- Fe₅Al₄Si (space group P4/mmm): PBEsol average volume per atom 11.2 Å^3/atom
- ScGeSe3 (space group R-3): LDA average volume per atom 23.5 Å^3/atom
- monocalcium aluminate (CaAl₂O₄) (space group P2₁/m), uniaxial strain ε = +2.4% along [100]: PBEsol average volume per atom 10.5 Å^3/atom; vs measured: unstrained CaAl2O4 (P21/c): volume = 12.73 Å³/atom (diffraction)
- ordered InP₀.₅As₀.₅ (space group P3m1): OFR2 average volume per atom 26.7 Å^3/atom